Lattice constant a, by material and method

C36 Laves phase NbCo2
- experiment: 4.74 Å (C36)
- calculated, r2SCAN meta-GGA: 4.718 Å
- calculated, GGA-PBEsol: 4.701 Å

PrFe2Si2 (I4/mmm)
- experiment: 4.021 Å (diffraction)
- calculated, GGA-PBEsol: 3.958 Å

TiGeSb (P4/nmm)
- experiment: 3.702 Å (single crystal, 295 K, single-crystal X-ray diffraction)
- calculated, GGA-PBEsol: 3.675 Å

RbCdF3 (Pm-3m)
- experiment: 4.398 Å
- experiment: 4.399 Å (cubic perovskite)
- calculated, GGA-PBE: 4.503 Å

Li (P63/mmc)
- experiment: 3.111 Å (hexagonal)
- experiment: 3.08 Å (hcp, 78 K, structure assignment uncertain)
- calculated, PBE+D3(BJ): 2.96 Å

NiAs-type NiBi (P63/mmc)
- experiment: 4.07 Å (anti-NiAs type, 298 K)
- experiment: 4.078 Å (NiAs type)
- experiment: 4.08 Å (NiAs type)
- experiment: 4.072 Å (NiAs type)
- calculated, GGA-PBE: 4.181 Å
- calculated, GGA-PBEsol: 4.105 Å
- calculated, r2SCAN meta-GGA: 4.122 Å

Ni6BSi2 (P-62m)
- experiment: 6.105 Å (Fe2P type)
- calculated, GGA-PBEsol: 6.078 Å
- calculated, GGA-PBE: 6.131 Å
- calculated, r2SCAN meta-GGA: 6.082 Å

Sr3CoIrO6 (R-3c)
- experiment: 9.621 Å (X-ray powder diffraction)
- experiment: 9.598 Å (4 K, neutron powder diffraction)
- calculated, GGA-PBEsol: 9.551 Å
- calculated, r2SCAN meta-GGA: 9.618 Å